Simulation summary

With DFT-r2SCAN, we obtain for Fe4TiSi3 [P4/mmm] a unit cell dimension a of 3.926 angstrom, a lattice parameter c of 5.555 angstrom, a calculated density of 6.893 g/cm³, an average nearest-neighbour interatomic distance of 2.390 angstrom, a shortest Ti nearest-neighbour distance of 2.436 angstrom and a longest center-to-vertex distance in the Ti coordination polyhedron of 2.436 angstrom. Calculations on LaNiO2 [P4/mmm] (at 5 GPa) with LAK yield a density of states within about 0.2 eV of the Fermi energy of 0.117 states/eV per atom, an electron spin polarization in an energy window around EF of 58.96 % and a largest atomic spin magnetic moment of 1.013 Bohr magnetons. With DFT-r2SCAN, we obtain for Pb3Zn3SeTe5 [No. 10] a volume per atom of 28.3 Å³ per atom. With optB86b-vdW, we obtain for MoPd7 [No. 187] a density of states within about 0.2 eV of the Fermi energy of 0.931 states/eV per atom. Calculations on Nb4Al [Fmmm] (+1.5% uniaxial strain along [001]) with DFT (LDA) yield a density of states within about 0.2 eV of the Fermi energy of 1.003 states/eV per atom. Calculations on WPtGe [No. 62] (keeping the TiPtGe lattice) with DFT-r2SCAN yield a density of states within about 0.4 eV of the Fermi energy of 0.480 states/eV per atom. With HSEsol, we obtain for CoAu2Ga2 [No. 156] a net magnetic moment μ of 0.38 Bohr magnetons per atom. Calculations on CsCrS2O8 [No. 147] with WC (remark: doubtful: it includes the strain energy of another functional's geometry) yield a heat of formation of -1.71 eV per atom. With DFT-r2SCAN, we obtain for TaNb7 [No. 71] a volume per atom of 18.0 Å³ per atom. With DFT-r2SCAN, we obtain for Mg2SnO4 [No. 12] (uniaxial strain ∥ [100]: +1.5%) a harmonic average of the effective mass of holes over crystal directions of 2.233 m_0, an energy difference ΔE with respect to the unstrained lattice of 1.273 meV per atom and a stress along the uniaxial loading direction (positive for tension) of 2.647 GPa. Calculations on Pb2CdSnSe2S2 [No. 6] with DFT-PBEsol yield a heat of formation of -0.49 eV per atom. With B1WC, we obtain for Cd2MgSSe2 [No. 164] a calculated E_gap of 1.29 eV. With HSE06+BSE, we obtain for BeHg3S4 [No. 215] (P = 1 GPa) an optical transition energy (median) of 4.536 eV. With r2SCAN+D3(BJ), we obtain for HfTe [P4/nmm] (+3.6% biaxial strain in the (001) plane) a calculated E_gap of 0.00 eV. Calculations on tetragonal CsSnBr3 ((001) biaxial strain, ε = -1.5%) with DFT-HSE06 yield a calculated E_gap of 1.05 eV. Calculations on Fe7Cr6 [R-3m] with DFT-PBEsol (remark: doubtful) yield a calculated density of 8.357 g/cm³, an average nearest-neighbour interatomic distance of 2.294 angstrom, a unit cell dimension a of 4.495 angstrom, a lattice parameter c of 23.95 angstrom and an average first-shell bond length around the Cr site of 2.632 angstrom. Calculations on R-Nb2O5 ((010) in-plane biaxial strain of +2%, no out-of-plane cell relaxation) with DFT-PBEsol yield a harmonic average of the effective mass of holes over crystal directions of 2.011 m_0, an energy difference ΔE with respect to the unstrained lattice of 10.76 meV per atom and an average in-plane stress (tensile positive) of 6.233 GPa. Calculations on Y3MnAl3SiGe [No. 174] (magnetic ordering: ferromagnetic) with DFT-PBEsol yield a net magnetic moment μ of 0.19 Bohr magnetons per atom. Calculations on Nb2MoO8 [No. 35] with GW (G0W0 from PBEsol) yield a calculated E_gap of 2.73 eV. Calculations on BaFe3O4 [No. 65] with DFT-PBEsol yield a calculated density of 5.241 g/cm³, an average nearest-neighbour interatomic distance of 2.000 angstrom, a unit cell dimension a of 5.392 angstrom, a cell length b of 10.82 angstrom, a lattice parameter c of 4.008 angstrom and a mean distance between the iron site and the 4 closest atoms of 1.900 angstrom. Calculations on TaRh3 [No. 194] with DFT-HSE06 yield a density of states within about 0.2 eV of the Fermi energy of 0.503 states/eV per atom. With DFT-r2SCAN, we obtain for SrPbO3 [No. 167] (remark: doubtful) a harmonic average of the effective mass of holes over crystal directions of 0.966 m_0. Calculations on SnNb2O6 [No. 15] (uniaxial strain ∥ [100]: -1.2%) with DFT-HSE06 yield a calculated E_gap of 2.49 eV. When unstrained SnNb2O6 (C2/c) is measured, the optical gap is 2.33 eV (roughly, with about 2.45 eV in most powders from a flux, at an unstated temperature, by diffuse reflectance). With PET-MAD-S 1.6 (machine-learned potential), we obtain for Ag2CuAlSe4 [I-4] a heat of formation of -0.39 eV per atom.